PBEsol run on SiO2 (Cc), under uniaxial strain of -3.6% in the [010] direction (remark: doubtful) finished: harmonic average of the effective mass of holes over crystal directions = 2.430 m_0
PBE run on Ca2ScSbO6 (I4/m) (remark: doubtful: it includes the strain energy of another functional's geometry) finished: enthalpy of formation = -2.52 eV atom⁻¹
PET-OMat-S+D3(BJ) (machine-learned potential) run on TaNb2PO10 (P-4) finished: mean atomic volume = 12.9 Å^3/atom
PBE run on B1 KF (remark: doubtful) finished: harmonic average of the effective mass of holes over crystal directions = 2.761 m_0
PBEsol run on ZnSnAl4O8 (C2/m), +0.75% equibiaxial strain in (001) finished: mean atomic volume = 10.7 Å^3/atom
PBE+D3(BJ) run on Janus SnSSe (P3m1), -0.8% biaxial strain in the (0001) plane finished: mean atomic volume = 23.8 Å^3/atom
r²SCAN run on B11 TiAg (P4/nmm), +1.6% biaxial strain in the (110) plane finished: lattice strain Δd/d0 of the (110) planes = -2.221 %
r²SCAN run on Ta2Nb3P5 (C2/m), lattice fixed to that of Ta2Nb3As5 finished: avg. NN distance rNN = 2.449 angstrom, average distance from the P site to the atoms in its nearest-neighbour shell = 2.715 angstrom
WC run on KMgSb (P4/nmm) finished: mean atomic volume = 31.2 Å^3/atom; vs measured: volume = 31.65 Å³/atom (diffraction)
PBE+D3(BJ) run on Bi2O2Te (R-3m) finished: ρ = 8.907 g/cm³, avg. NN distance rNN = 2.503 angstrom, a = 3.853 angstrom, c = 25.13 angstrom, average Te-site bond length (6 nearest neighbors) = 3.211 angstrom
LDA run on KHF2 (I4/mcm) finished: εs = 5.2
PET-OMAD-S (machine-learned potential) run on Hf2TiCN2 (P3m1) (remark: without LO-TO splitting) finished: ω_max(Γ) = 634 cm^-1
LDA run on CaPbNb2O6 (P4mm) finished: calculated bandgap = 0.00 eV
r²SCAN run on SrCaC2O6 (Pmc21), +2.25% equibiaxial strain in (001) finished: distance from strontium to the furthest atom in its first coordination sphere = 2.855 angstrom, lattice strain Δd/d0 of the (001) planes = -2.563 %
MACE-MPA-0 (machine-learned potential) run on CaPbSn2O6 (P4/mmm) finished: min. optical phonon freq. at Γ (imag. as negative) = -128.5 cm^-1
r²SCAN run on R-phase BiFeO3, +2.25% equibiaxial strain in (0001) (remark: doubtful) finished: E_strained − E_unstrained = 11.44 meV/atom